Compound  Symmetry  Case  Method  Remark  Volume per atom [Å³ per atom]  measured
cubic BaTiO3  Pm-3m  -3% biaxial strain in the (110) plane  DFT-PBE  -  12.4  unstrained BaTiO3 (Pm-3m): volume 13.61 Å³/atom (diffraction)
ordered W0.75Mo0.25Se2  Imm2  -3% (010) biaxial strain  PET-OMat-S+D3(BJ) (machine-learned potential)  -  19.1  -
ordered NiGe0.25Si0.75  Pm  [100] axis strained uniaxially by +0.5%  GFN1-xTB (tight binding)  doubtful: it relaxed to a cell whose proportions differ from the given one's by over 8%  13.8  -
ordered Si0.5Ge0.5  R-3m  -  WC  -  21.7  -
EuZnSiSe4  Ama2  -0.5% (010) biaxial strain  DFT (LDA)  -  23.4  -
KMgLaN2  P-4m2  pressurized to 3 GPa  PET-OMAD-S (machine-learned potential)  -  21.7  -
Mn3SeTe2  Imm2  -  DFT-PBEsol  -  28.2  -
TiWTaC3  P3m1  -  DFT-PBEsol  -  10.4  -